Simulation summary

With revPBE, we obtain for ordered Hf0.25Ti0.75O2 (space group C222, no. 21) an electron effective mass of 0.71 m_e. Calculations on barium hydride chloride (space group P63/mmc, no. 194) (using the SrHCl cell parameters) with DFT (PBE) yield a lowest optical phonon at the zone centre (negative if imaginary) of 79.60 cm⁻¹. Calculations on Al4Sb3As (space group P-43m) with DFT (PBEsol) yield a volume of 28 Å³/atom. Calculations on Cd2SeTe (space group P-4m2) (+2% biaxial strain in the (001) plane) with Stillinger-Weber (force field) (remark: without LO-TO splitting) yield a highest zone-center phonon of 239 cm-1. With PET-OMat-S (machine-learned potential), we obtain for L12 Fe3Ga (space group Pm-3m, no. 221) (uniaxially strained by -1.5% along [001]) a volume of 12 Å³/atom. Measurements on unstrained Fe3Ga (Pm-3m) find a volume of 12.67 Å³/atom (diffraction). With DFT (PBE), we obtain for W2VGeSi5 (space group Cm, no. 8) a volume of 14 Å³/atom. With DFT (PBE), we obtain for FePb2 (space group P42/mnm, no. 136) a magnetic moment of 0.4 μB/atom. Calculations on Pd5NiGe3 (space group Amm2) (+3.6% uniaxial strain along [010]) with MACE-MPA-0 (machine-learned potential) yield a volume of 15 Å³/atom. With DFT (PBEsol), we obtain for rhombohedral antimony (space group R-3m, no. 166) (uniaxially strained by +2.4% along [0001]) a volume of 30 Å³/atom. When unstrained Sb (R-3m) is measured, the volume is 30.20 Å³/atom (diffraction). Calculations on Bi2Te2Se (space group R-3m, no. 166) with PBE+D3(BJ) yield a lattice constant a of 4.298 Å, a lattice constant c of 29.74 Å, a density of 7.874 g/cm³, a mean distance to the nearest neighbour of 3.058 Å, a shortest distance from Se to its first shell of neighbours of 3.085 Å and a longest distance from Se to its first shell of neighbours of 3.085 Å. Measurements on it find a = 4.28, c = 29.86 Å and a density of 8.08 g/cm³ (kawazulite, calculated from X-ray cell). With MACE-MPA-0 (machine-learned potential), we obtain for In2CS (space group P3m1, no. 156) (+2% isotropic strain within the (0001) plane) (remark: without LO-TO splitting) a highest zone-center phonon of 436 cm-1. Calculations on Sc2AuGaGe2 (space group Pmm2, no. 25) with vdW-DF yield a density of states within about 0.2 eV of the Fermi level of 0.544 states/eV per atom.